Simulation summary

compound & space group & theory & remark & result & measured \\
\hline
Sc₃Ag₂Al & P3̄m1, No. 164 & PET-OMAD-S (machine-learned potential) & - & polycrystalline shear modulus in the Voigt-Reuss-Hill approximation 35.30 GPa; polycrystalline Young's modulus (Hill) 92.76 GPa; second-order elastic constant C11 144.0 GPa; second-order elastic constant C12 63.27 GPa; second-order elastic constant C13 43.09 GPa; second-order elastic constant C33 160.9 GPa & - \\
NiTa & P4/nmm, No. 129 & HSE & - & polycrystalline shear modulus in the Voigt-Reuss-Hill approximation 96.73 GPa; polycrystalline Young's modulus (Hill) 254.5 GPa; second-order elastic constant C11 318.1 GPa; second-order elastic constant C12 194.2 GPa; second-order elastic constant C13 174.1 GPa; second-order elastic constant C33 347.5 GPa & - \\
BaSr₂Zn & P4mm, No. 99 & PET-OMAD-S (machine-learned potential) & - & polycrystalline shear modulus in the Voigt-Reuss-Hill approximation 10.75 GPa; polycrystalline Young's modulus (Hill) 25.91 GPa; second-order elastic constant C11 34.22 GPa; second-order elastic constant C12 4.34 GPa; second-order elastic constant C13 8.21 GPa; second-order elastic constant C33 22.91 GPa & - \\
Si₆CSn₂Ge₃ & C2, No. 5 & PET-OMAD-S (machine-learned potential) & - & polycrystalline shear modulus in the Voigt-Reuss-Hill approximation 46.58 GPa; polycrystalline Young's modulus (Hill) 117.2 GPa; ω_max(Γ) of the simulation cell 653.2 cm^-1; Si₆CGe₅–Si₆CSn₅ mixing energy (C2 endmembers as reference) 14.92 meV atom⁻¹; νH 0.258; polycrystalline longitudinal sound velocity 5.754 km s⁻¹ & - \\
GeSbSe3 & R-3 & MACE-MPA-0+D3(BJ) (machine-learned potential) & - & polycrystalline shear modulus in the Voigt-Reuss-Hill approximation 9.77 GPa; polycrystalline Young's modulus (Hill) 25.41 GPa; second-order elastic constant C11 48.79 GPa; second-order elastic constant C12 17.81 GPa; second-order elastic constant C13 7.11 GPa; second-order elastic constant C33 34.94 GPa & - \\
MnHgS₂ & Pmc2₁, No. 26 & PET-OMat-S (machine-learned potential) & not the ground state & polycrystalline shear modulus in the Voigt-Reuss-Hill approximation 14.94 GPa; polycrystalline Young's modulus (Hill) 41.04 GPa; νH 0.374; polycrystalline longitudinal sound velocity 3.689 km s⁻¹; speed of sound (shear waves, polycrystal) 1.655 km s⁻¹; elastic Debye temperature θD 191.8 K & - \\
Ta₂V & I4/mmm, No. 139 & PET-OMAD-S (machine-learned potential) & - & polycrystalline shear modulus in the Voigt-Reuss-Hill approximation 31.48 GPa; polycrystalline Young's modulus (Hill) 89.05 GPa; second-order elastic constant C11 235.3 GPa; second-order elastic constant C12 149.2 GPa; second-order elastic constant C13 135.8 GPa; second-order elastic constant C33 249.3 GPa & - \\
RbAuClF₂ & C2/m, No. 12 & GGA-PBEsol & - & polycrystalline shear modulus in the Voigt-Reuss-Hill approximation 3.65 GPa; polycrystalline Young's modulus (Hill) 9.74 GPa; ω_max(Γ) of the simulation cell 581.5 cm^-1; νH 0.335; polycrystalline longitudinal sound velocity 1.737 km s⁻¹; speed of sound (shear waves, polycrystal) 0.866 km s⁻¹ & - \\
BeZn₄S₃Te₂ & R3m, No. 160 & PET-OMat-S (machine-learned potential) & - & polycrystalline shear modulus in the Voigt-Reuss-Hill approximation 26.12 GPa; polycrystalline Young's modulus (Hill) 67.91 GPa; second-order elastic constant C11 89.27 GPa; second-order elastic constant C12 40.76 GPa; second-order elastic constant C13 32.57 GPa; second-order elastic constant C33 120.8 GPa & - \\
SrO & P6₃/mmc, No. 194 & GGA-PBEsol & - & polycrystalline shear modulus in the Voigt-Reuss-Hill approximation 25.85 GPa; polycrystalline Young's modulus (Hill) 69.63 GPa; second-order elastic constant C11 99.26 GPa; second-order elastic constant C12 79.78 GPa; second-order elastic constant C13 40.41 GPa & SrO (Fm-3m): shear modulus 58.7 GPa, Young's modulus 146.9 GPa (240 K, Hill average of single-crystal elastic constants) \\
Mg₂Hg₄Te₅Se & Cm, No. 8 & PET-OMat-S (machine-learned potential) & - & polycrystalline shear modulus in the Voigt-Reuss-Hill approximation 13.60 GPa; polycrystalline Young's modulus (Hill) 36.07 GPa; ω_max(Γ) of the simulation cell 259.2 cm^-1; MgHg₂Te₃–MgHg₂Se₃ mixing energy (Imm2 endmembers as reference) -5.066 meV atom⁻¹; νH 0.326; polycrystalline longitudinal sound velocity 2.905 km s⁻¹ & - \\
W₂TaMo₃ & Cmm2, No. 35 & EAM (force field) & - & polycrystalline shear modulus in the Voigt-Reuss-Hill approximation 121.6 GPa; polycrystalline Young's modulus (Hill) 317.1 GPa; νH 0.304; polycrystalline longitudinal sound velocity 5.472 km s⁻¹; speed of sound (shear waves, polycrystal) 2.906 km s⁻¹; elastic Debye temperature θD 383.1 K & - \\
ZrTiCu₂Si₄ & P4mm, No. 99 & PET-OMAD-S (machine-learned potential) & - & polycrystalline shear modulus in the Voigt-Reuss-Hill approximation 82.08 GPa; polycrystalline Young's modulus (Hill) 203.4 GPa; second-order elastic constant C11 218.4 GPa; second-order elastic constant C12 102.2 GPa; second-order elastic constant C13 88.95 GPa; second-order elastic constant C33 180.6 GPa & - \\
MgCd₂Se₃ & P3̄m1, No. 164 & PET-OMAD-S (machine-learned potential) & - & polycrystalline shear modulus in the Voigt-Reuss-Hill approximation 33.19 GPa; polycrystalline Young's modulus (Hill) 85.52 GPa; second-order elastic constant C11 110.6 GPa; second-order elastic constant C12 43.41 GPa; second-order elastic constant C13 48.19 GPa; second-order elastic constant C33 105.0 GPa & - \\
SrMgAl & P4/nmm, No. 129 & PET-OMAD-S (machine-learned potential) & - & polycrystalline shear modulus in the Voigt-Reuss-Hill approximation 16.95 GPa; polycrystalline Young's modulus (Hill) 43.03 GPa; second-order elastic constant C11 46.20 GPa; second-order elastic constant C12 20.67 GPa; second-order elastic constant C13 25.60 GPa; second-order elastic constant C33 43.36 GPa & - \\
ScV₃N₄ & Cmmm, No. 65 & PET-OMat-S (machine-learned potential) & - & polycrystalline shear modulus in the Voigt-Reuss-Hill approximation 156.8 GPa; polycrystalline Young's modulus (Hill) 394.9 GPa; νH 0.260; polycrystalline longitudinal sound velocity 9.258 km s⁻¹; speed of sound (shear waves, polycrystal) 5.276 km s⁻¹; elastic Debye temperature θD 828.5 K & - \\
ScPtF₆ & P1̄, No. 2 & PET-OMat-S (machine-learned potential) & - & polycrystalline shear modulus in the Voigt-Reuss-Hill approximation 18.41 GPa; polycrystalline Young's modulus (Hill) 40.65 GPa; νH 0.104; polycrystalline longitudinal sound velocity 2.920 km s⁻¹; speed of sound (shear waves, polycrystal) 1.941 km s⁻¹; elastic Debye temperature θD 256.0 K & - \\
BaCa₂I₂Br₄ & C2, No. 5 & GGA-PBEsol & - & polycrystalline shear modulus in the Voigt-Reuss-Hill approximation 5.58 GPa; polycrystalline Young's modulus (Hill) 15.34 GPa; ω_max(Γ) of the simulation cell 208.4 cm^-1; BaCa₂Br₆–BaCa₂I₆ mixing energy (P3̄1m endmembers as reference) -1.383 meV atom⁻¹; νH 0.375; polycrystalline longitudinal sound velocity 2.696 km s⁻¹ & - \\
In₃Al₄As₇ & R3m, No. 160 & PET-OMAD-S (machine-learned potential) & - & polycrystalline shear modulus in the Voigt-Reuss-Hill approximation 29.11 GPa; polycrystalline Young's modulus (Hill) 75.27 GPa; second-order elastic constant C11 105.1 GPa; second-order elastic constant C12 41.25 GPa; second-order elastic constant C13 33.67 GPa; second-order elastic constant C33 117.4 GPa & - \\
HfIn₂Sn & I4̄m2, No. 119 & PET-OMat-S (machine-learned potential) & - & polycrystalline shear modulus in the Voigt-Reuss-Hill approximation 22.76 GPa; polycrystalline Young's modulus (Hill) 61.88 GPa; second-order elastic constant C11 103.4 GPa; second-order elastic constant C12 63.14 GPa; second-order elastic constant C13 56.27 GPa; second-order elastic constant C33 103.1 GPa & - \\
MoV₄ & I4/m, No. 87 & MACE-MPA-0 (machine-learned potential) & - & polycrystalline shear modulus in the Voigt-Reuss-Hill approximation 41.36 GPa; polycrystalline Young's modulus (Hill) 116.2 GPa; second-order elastic constant C11 279.4 GPa; second-order elastic constant C12 188.7 GPa; second-order elastic constant C13 139.7 GPa; second-order elastic constant C33 322.8 GPa & - \\
Ga₂Al₂PSb₃ & Fmm2, No. 42 & revPBE0+SOC & - & polycrystalline shear modulus in the Voigt-Reuss-Hill approximation 37.64 GPa; polycrystalline Young's modulus (Hill) 93.49 GPa; ω_max(Γ) of the simulation cell 395.9 cm^-1; νH 0.242; empirically estimated Vickers hardness 5.684 GPa; polycrystalline longitudinal sound velocity 4.937 km s⁻¹ & - \\
SnPb₂SiO₈ & C2/m, No. 12 & PET-OMAD-S (machine-learned potential) & - & polycrystalline shear modulus in the Voigt-Reuss-Hill approximation 78.22 GPa; polycrystalline Young's modulus (Hill) 202.6 GPa; νH 0.295; polycrystalline longitudinal sound velocity 5.797 km s⁻¹; speed of sound (shear waves, polycrystal) 3.127 km s⁻¹; elastic Debye temperature θD 454.9 K & - \\
rock-salt BaSe & Fm-3m & r²SCAN & - & polycrystalline shear modulus in the Voigt-Reuss-Hill approximation 22.94 GPa; polycrystalline Young's modulus (Hill) 57.51 GPa; second-order elastic constant C11 88.54 GPa; second-order elastic constant C12 14.09 GPa; second-order elastic constant C44 16.41 GPa; νH 0.254 & - \\
Ti₄IrAu & P4/mmm, No. 123 & MACE-MPA-0 (machine-learned potential) & - & polycrystalline shear modulus in the Voigt-Reuss-Hill approximation 67.99 GPa; polycrystalline Young's modulus (Hill) 179.9 GPa; second-order elastic constant C11 249.8 GPa; second-order elastic constant C12 128.2 GPa; second-order elastic constant C13 139.2 GPa; second-order elastic constant C33 213.2 GPa & - \\
SnGe₂N₄ & Imma, No. 74 & PET-OMat-S (machine-learned potential) & - & polycrystalline shear modulus in the Voigt-Reuss-Hill approximation 134.2 GPa; polycrystalline Young's modulus (Hill) 323.9 GPa; νH 0.207; empirically estimated Vickers hardness 20.26 GPa; polycrystalline longitudinal sound velocity 7.378 km s⁻¹; speed of sound (shear waves, polycrystal) 4.485 km s⁻¹ & - \\
Hg2STe & I-42d & r²SCAN & - & polycrystalline shear modulus in the Voigt-Reuss-Hill approximation 14.09 GPa; polycrystalline Young's modulus (Hill) 38.52 GPa; second-order elastic constant C11 58.62 GPa; second-order elastic constant C12 42.52 GPa; second-order elastic constant C13 43.04 GPa; second-order elastic constant C33 58.56 GPa & - \\
VCu2Al & Fm-3m & PET-OMat-S (machine-learned potential) & - & polycrystalline shear modulus in the Voigt-Reuss-Hill approximation 51.85 GPa; polycrystalline Young's modulus (Hill) 139.3 GPa; second-order elastic constant C11 170.1 GPa; second-order elastic constant C12 136.7 GPa; second-order elastic constant C44 105.6 GPa; νH 0.343 & - \\
Ag₂HgGeTe₄ & I4̄2m, No. 121 & GGA-PBEsol & - & polycrystalline shear modulus in the Voigt-Reuss-Hill approximation 13.81 GPa; polycrystalline Young's modulus (Hill) 37.74 GPa; second-order elastic constant C11 59.16 GPa; second-order elastic constant C12 40.77 GPa; second-order elastic constant C13 42.08 GPa; second-order elastic constant C33 56.27 GPa & - \\
Hf3TiSe8 & P1 & GGA-PBEsol & - & polycrystalline shear modulus in the Voigt-Reuss-Hill approximation 31.29 GPa; polycrystalline Young's modulus (Hill) 78.49 GPa; ω_max(Γ) of the simulation cell 251.8 cm^-1; HfSe₂–TiSe₂ mixing energy (P21/c endmembers as reference) 9.052 meV atom⁻¹; νH 0.254; polycrystalline longitudinal sound velocity 3.505 km s⁻¹ & - \\
Hf₂PdCu₃ & P4mm, No. 99 & PET-OMAD-S (machine-learned potential) & - & polycrystalline shear modulus in the Voigt-Reuss-Hill approximation 42.79 GPa; polycrystalline Young's modulus (Hill) 116.7 GPa; second-order elastic constant C11 158.5 GPa; second-order elastic constant C12 142.5 GPa; second-order elastic constant C13 110.0 GPa; second-order elastic constant C33 252.0 GPa & - \\
SrCaAl4O8 & Pm & SevenNet-0 (machine-learned potential) & - & polycrystalline shear modulus in the Voigt-Reuss-Hill approximation 73.88 GPa; polycrystalline Young's modulus (Hill) 188.2 GPa; ω_max(Γ) of the simulation cell 670.8 cm^-1; CaAl₂O₄–SrAl₂O₄ mixing energy (P21/m endmembers as reference) 6.749 meV atom⁻¹; νH 0.274; polycrystalline longitudinal sound velocity 7.806 km s⁻¹ & - \\